DFT results

compound	space group	system	method	remark	result	measured
TiCo	Pm-3m	-	GGA-PBEsol	-	crystallographic density Dx 7.001 g/cm^3; ⟨dNN⟩ 2.543 Å; cell length a 2.937 Å; Co-site bond length averaged over the 8 nearest neighbours 2.543 Å	a = 2.994 Å (bcc, 298 K)
LuNbO4	P2_1	-	GGA-PBE	-	crystallographic density Dx 7.791 g/cm^3; ⟨dNN⟩ 2.018 Å; cell length a 5.173 Å; cell length b 5.168 Å; cell parameter along the c axis 5.360 Å; conventional unit cell angle β 99.21 °	-
Mg2Mn3AlTe8	R-3m	-	GGA-PBEsol	-	crystallographic density Dx 5.416 g/cm^3; ⟨dNN⟩ 2.743 Å; cell length a 8.158 Å; cell parameter along the c axis 20.13 Å; Te-site bond length averaged over the 4 nearest neighbours 2.755 Å	-
CdHgSeTe	Pmm2	-	GGA-PBE	-	crystallographic density Dx 6.460 g/cm^3; ⟨dNN⟩ 2.756 Å; cell length a 4.558 Å; cell length b 4.566 Å; cell parameter along the c axis 6.418 Å; minimum nearest-neighbour distance for Hg 2.750 Å	-
TaMoO4	P2_1/c	-	GGA-PBEsol	-	crystallographic density Dx 8.360 g/cm^3; ⟨dNN⟩ 1.988 Å; cell length a 5.597 Å; cell length b 4.920 Å; cell parameter along the c axis 5.661 Å; conventional unit cell angle β 119.7 °	-
LuTiGe	P4/nmm	-	GGA-PBEsol	-	crystallographic density Dx 8.462 g/cm^3; ⟨dNN⟩ 2.774 Å; cell length a 3.953 Å; cell parameter along the c axis 7.420 Å; Lu-site bond length averaged over the 9 nearest neighbours 3.044 Å	a = 3.973, c = 7.423 Å (powder X-ray diffraction)
CuAlMo2Se8	P2	-	r2SCAN meta-GGA	-	crystallographic density Dx 6.178 g/cm^3; ⟨dNN⟩ 2.447 Å; cell length a 5.555 Å; cell length b 7.211 Å; cell parameter along the c axis 6.140 Å; conventional unit cell angle β 92.52 °	-
ZnSnSe2	P-6m2	-	rev-vdW-DF2	-	crystallographic density Dx 4.594 g/cm^3; ⟨dNN⟩ 2.575 Å; cell length a 4.014 Å; cell parameter along the c axis 17.71 Å; mean radius of the first coordination shell around the selenium site 2.610 Å	-
ScIn3Ga2P6	Cm	-	GGA-PBEsol	-	crystallographic density Dx 4.195 g/cm^3; ⟨dNN⟩ 2.433 Å; cell length a 14.98 Å; cell length b 4.034 Å; cell parameter along the c axis 9.775 Å; conventional unit cell angle β 106.8 °	-
K2Li2OI2	I4/mmm	-	GGA-PBEsol	-	crystallographic density Dx 2.994 g/cm^3; ⟨dNN⟩ 2.306 Å; cell length a 5.506 Å; cell parameter along the c axis 13.24 Å; K-site bond length averaged over the 2 nearest neighbours 2.753 Å	-
InGaN2	P3m1	P3m1 ordering, 38% unlike pairs	DFT-LDA	-	crystallographic density Dx 6.755 g/cm^3; ⟨dNN⟩ 1.985 Å; cell length a 3.324 Å; cell parameter along the c axis 21.84 Å	-
HgBr	Fm-3m	-	r2SCAN+D3(BJ)	doubtful	crystallographic density Dx 8.122 g/cm^3	HgBr (I4/mmm): density 7.51 g/cm³
beta-Co	-	-	GGA-PBE	doubtful	crystallographic density Dx 9.515 g/cm^3; ⟨dNN⟩ 2.441 Å; cell length a 3.452 Å; Co-site bond length averaged over the 12 nearest neighbours 2.441 Å	density 8.8 g/cm³ (fcc, 298 K), a = 3.554 Å (fcc, powder, in Co-W compact annealed at 800 C, X-ray diffraction)
V4Fe4CO	Pmmm	-	GGA-PBEsol	doubtful	crystallographic density Dx 6.899 g/cm^3; ⟨dNN⟩ 2.042 Å; cell length a 3.710 Å; cell length b 3.816 Å; cell parameter along the c axis 7.739 Å; V-site bond length averaged over the 2 nearest neighbours 1.908 Å	-
Nb3TaN4	Pm-3m	-	GGA-PBE	-	crystallographic density Dx 9.927 g/cm^3; ⟨dNN⟩ 2.209 Å; cell length a 4.419 Å; Ta-site bond length averaged over the 6 nearest neighbours 2.209 Å	-
hexagonal FeSe	P6_3/mmc	-	GGA-PBE	-	crystallographic density Dx 6.978 g/cm^3; ⟨dNN⟩ 2.531 Å; cell length a 3.839 Å; cell parameter along the c axis 5.028 Å; Se-site bond length averaged over the 6 nearest neighbours 2.548 Å	density 6.7 g/cm³ (hexagonal, 298 K), a = 3.61, c = 5.87 Å (NiAs type, composition may deviate from nominal)